Calculated properties

MACE-MPA-0 (machine-learned potential) run on Ga2CoNb (space group P4/mmm, #123), [100] axis strained uniaxially by -2% finished: mean atomic volume = 14.2 Å3/atom
DFT-PBEsol run on NiAs-type niobium monosulfide finished: mean atomic volume = 15.1 Å3/atom; vs measured: volume = 15.42 Å³/atom (diffraction)
DFT-PBEsol run on Sc4AsS3 (space group I4/mmm, #139) finished: mean atomic volume = 17.8 Å3/atom
LAK run on PtMoHf2 (space group Fm-3m, #225) finished: mean atomic volume = 18.4 Å3/atom
DFT-PBEsol run on Hg3BeTeS3 (space group R3m, #160), [1-100] axis strained uniaxially by -0.8% finished: mean atomic volume = 24.0 Å3/atom
DFT-r2SCAN run on Au2Hg2Sc2TeS5 (space group P1) finished: mean atomic volume = 26.0 Å3/atom
MACE-MPA-0 (machine-learned potential) run on Ca2PtNiN (space group P4/mmm) finished: mean atomic volume = 17.7 Å3/atom
DFT-PBEsol run on Mo2Ti3 (space group R-3m, #166) finished: mean atomic volume = 15.7 Å3/atom
DFT-r2SCAN run on half-Heusler lanthanum platinum bismuthide finished: mean atomic volume = 27.8 Å3/atom
r2SCAN+SOC run on AgPt2Ta (space group P4/mmm, #123) finished: mean atomic volume = 16.3 Å3/atom
CHGNet 0.3.0+D3(BJ) (machine-learned potential) run on SC16 gallium(III) arsenide, (111) plane strained biaxially by +1.5% finished: mean atomic volume = 20.8 Å3/atom; vs measured: unstrained GaAs (F-43m): volume = 22.59 Å³/atom (diffraction)
SCAN0 run on CsInH4 (space group F-43m) finished: mean atomic volume = 22.2 Å3/atom
DFT-r2SCAN run on TlAgCsFrCl6 (space group F-43m, #216) finished: mean atomic volume = 30.0 Å3/atom
PET-MAD-S 1.6 (machine-learned potential) run on Pt4Cu (space group I4/m, #87) finished: mean atomic volume = 14.7 Å3/atom
DFT-r2SCAN run on antiperovskite rubidium auride oxide (space group Pm-3m, #221) finished: mean atomic volume = 33.6 Å3/atom; vs measured: volume = 33.29 Å³/atom (diffraction)
DFT-PBEsol run on ZnIr2Y3 (space group P4/mmm, #123) finished: mean atomic volume = 20.2 Å3/atom
rev-vdW-DF2 run on HfSc2N (space group Immm, #71) finished: mean atomic volume = 17.8 Å3/atom
PET-OMat-S (machine-learned potential) run on Si2GeC (space group Cm, #8) finished: mean atomic volume = 15.2 Å3/atom
vdW-DF2 run on V4SeS7 (space group R3m, #160) finished: mean atomic volume = 20.7 Å3/atom
PET-OMat-S+D3(BJ) (machine-learned potential) run on BeMg3Se2Te2 (space group Pmm2) finished: mean atomic volume = 26.5 Å3/atom
SevenNet-0 (machine-learned potential) run on OsSc2Ca3 (space group P4/mmm, #123) finished: mean atomic volume = 29.2 Å3/atom
DFT-PBEsol run on CoPd2Ni3As3 (space group Amm2) finished: mean atomic volume = 12.9 Å3/atom
DFT-PBEsol run on Li7Ni (space group Fm-3m, #225) finished: mean atomic volume = 15.8 Å3/atom
DFT-PBEsol run on SiSn (space group R-3m), +1% uniaxial strain along [0001] finished: mean atomic volume = 26.7 Å3/atom